Formula  Symmetry  Case  Functional  Remark  Result  lab value
Ti$_{5}$Ge$_{3}$  #193  -  revPBE+D3  -  enthalpy of formation -0.8 eV/atom  formation enthalpy = -558 kJ/mol (give or take 0.052, by the third law with an estimated entropy, at 298 K, by Knudsen effusion mass spectrometry)
Ta3N5  Cmcm  -  r2SCAN  -  mean atomic volume 13 Å^3/atom  volume = 12.73 Å³/atom (diffraction)
B1 LaS  -  -  vdW-DF2  -  mean atomic volume 28 Å^3/atom  volume = 25.08 Å³/atom (diffraction)
YNiC$_{2}$  #38  -  PBEsol  -  mean atomic volume 12 Å^3/atom  -
zinc blende AlP  #216  -  HSE06+D3  -  TO phonon frequency at Γ 460 cm⁻¹  zone-centre TO phonon = 13.2 THz
chalcopyrite CuGaS$_{2}$  -  -  r2SCAN+D3  -  second-order elastic constant C$_{33}$ 123 GPa; second-order elastic constant C$_{44}$ 54.9 GPa; second-order elastic constant C$_{66}$ 55.4 GPa  -
cubic Cs$_{2}$KMnF$_{6}$  -  -  BEEF-vdW  -  m$_{spin}$(Mn) 3.25 μB  -
full-Heusler Rh$_{2}$MnSn  -  -  LDA  in its own antiferromagnetic order  total magnetic moment per atom 0.0 μ_B/atom  saturation moment per atom = 0.775 μB (Heusler, 5 K)
β-LiGaO$_{2}$  -  single point on the r2SCAN geometry  r2SCAN with independent particles and HSE06's gap, at long wavelengths  -  index of refraction 1.72; birefringence 0.0114  refractive index = 1.7791 (single crystal, at 500 nm, greatest principal value)
B4C  Cm  -  HSE06  -  enthalpy of formation -0.1 eV/atom  B4C (R-3m): formation enthalpy = -71.1 kJ/mol (298.15 K)
C14 TiMn$_{2}$  -  -  rev-vdW-DF2  -  total magnetic moment per atom 0.0 μ_B/atom  -
D022 NbAl3  I4/mmm  -  PBE  -  mean atomic volume 16 Å^3/atom  -
zinc-blende ZnSe  F-43m  -  vdW-DF2  -  enthalpy of formation -0.7 eV/atom  formation enthalpy = -163 kJ/mol (298 K)
1T-VSe$_{2}$  -  -  optB86b-vdW  without LO-TO splitting  maximum zone-center phonon frequency (no LO-TO splitting) 338 cm⁻¹  -
spinel ZnCr2S4  Fd-3m  -  r2SCAN  -  unit-cell edge length a 10.006 Å  a = 9.94 Å (H1_1 (spinel type), diffraction)
AlB2-type TaB2  P6/mmm  -  B3LYP  -  enthalpy of formation -0.6 eV/atom  formation enthalpy = -188.7 kJ/mol (298 K, fluorine bomb calorimetry)